indium bismuthide (InBi) [No. 87] by r²SCAN => volume 30 Å³ per atom; vs measured: InBi (P4/nmm): volume 29.88 Å³/atom (diffraction)
YZnIn [C2/m] by r²SCAN => volume 23 Å³ per atom
BaSrMgLaTe4 [P2/m] by PET-OMat-S (machine-learned potential) => volume 35 Å³ per atom
B20 chromium monogermanide, under uniaxial strain of +0.75% in the [111] direction by SevenNet-l3i5 (machine-learned potential) => volume 14 Å³ per atom
PdO2F5 [No. 1], under uniaxial strain of +2.4% in the [001] direction by r²SCAN+D3(BJ) => volume 12 Å³ per atom
CoFeRh8 [No. 65] by r²SCAN => volume 13 Å³ per atom
VSnF5 [No. 71], AFM stacking of FM (110) layers by r²SCAN => volume 16 Å³ per atom
Hf2RuGe [P21/m] by HISS => volume 18 Å³ per atom
NbAgS3 [No. 11] by r²SCAN+D3(BJ) => volume 20 Å³ per atom
C4H8N10O8 [No. 2] by rVV10 => volume 10 Å³ per atom; vs measured: volume 9.79 Å³/atom (296 K, diffraction)
GaCuMg2Se4 [No. 82], pressurized to 6 GPa by HSE => volume 22 Å³ per atom
ordered Hf0.5Zr0.5Fe2 [No. 216], under uniaxial strain of -2% in the [001] direction by GGA-PBEsol => volume 14 Å³ per atom
V2Re7 [P-3m1], -2.4% biaxial strain in the (0001) plane by GGA-PBEsol => volume 14 Å³ per atom
InB2NSb2 [P3m1] by rMS-RPBEl => volume 18 Å³ per atom
C7H3ClN2O2 [P-1] by rVV10 => volume 12 Å³ per atom; vs measured: volume 12.91 Å³/atom (294 K, diffraction)
Au2Pt3Ti [No. 65] by EAM (force field) => volume 16 Å³ per atom